| Formula | Symmetry | Case | Method | Remark | Static dielectric constant ε0 | observed |
|---|---|---|---|---|---|---|
| B-type Sc₂O₃ | C2/m | under uniaxial strain of -1.5% in the [001] direction | PBEsol | - | 24 | unstrained Sc2O3 (Ia-3): static permittivity = 14 |
| CaZrSi₂O₇ | C2 | - | r2SCAN+D3(BJ) | - | 11 | - |
| SrGa4O7 | C2/c | +1.5% uniaxial strain along [010], other dimensions held | PBEsol | - | 11 | - |
| ordered Cd₀.₂₅Mg₀.₇₅O | R3̄m | - | PBEsol | - | 13 | - |
| MgCd₂Te₃ | Cmc2₁ | -2.25% [001] uniaxial strain, lateral dimensions fixed | PBEsol | - | 10 | - |
| Rb₂PbZnF₆ | Fm3̄m | - | r2SCAN | - | 14 | - |
| HgZn₃S₃Se | R3m | - | PBEsol | doubtful | 12 | - |
| ZnHfF₆ | R3̄ | in the unit cell of ZnTiF₆ | PBEsol | - | 8 | - |
| BeZn₃Te₄ | R3m | strained +2.25% in shear between [11̄00] and [0001] | r2SCAN | - | 10 | - |
| cubic BaZrO₃ | - | strained +3% in shear between [110] and [001] | SG4 | - | 73 | unstrained BaZrO3 (cubic perovskite, Pm-3m): static permittivity = 43 |
| Mg3HfZrTiN6 | C2 | - | PBEsol | - | 130 | - |
| MgHgZn₃S₅ | R3m | - | r2SCAN | - | 10 | - |
| Ba₄Sn₃GeO₁₂ | P1 | - | r2SCAN | - | 11 | - |
| Au3NbTe4 | P-43m | - | PBEsol | doubtful | 12 | - |
| Ga₃BP₄ | R3m | +2% [0001] uniaxial strain, lateral dimensions fixed | PBEsol | doubtful | 12 | - |
| ordered MgSe₀.₄Te₀.₆ | I4̄m2 | under uniaxial strain of +0.8% in the [001] direction | PBEsol | - | 8 | - |
| BaScGaTe₄ | P4̄2m | in the unit cell of BaAlGaTe₄ | PBEsol | - | 12 | - |
| MgB₂SiN₄ | I4̄2m | - | PBEsol | - | 11 | - |
| MgZn₃S₃Se | Amm2 | (001) in-plane biaxial strain of -3%, no out-of-plane cell relaxation | r2SCAN | - | 8 | - |
| InGaAlP₃ | P6₃mc | - | PBEsol | doubtful | 12 | - |
| LuSb₂O₄Cl | P4/mmm | - | r2SCAN | - | 36 | - |
| Cs2KYNb2O8 | P3m1 | - | r2SCAN+D3(BJ) | - | 10 | - |
| SrCuYSe₃ | P2₁/m | - | PBEsol | doubtful | 15 | - |
| CdIn₂S₄ | P4̄2m | - | r2SCAN | - | 9 | CdIn2S4 (Fd-3m): static permittivity = 17 |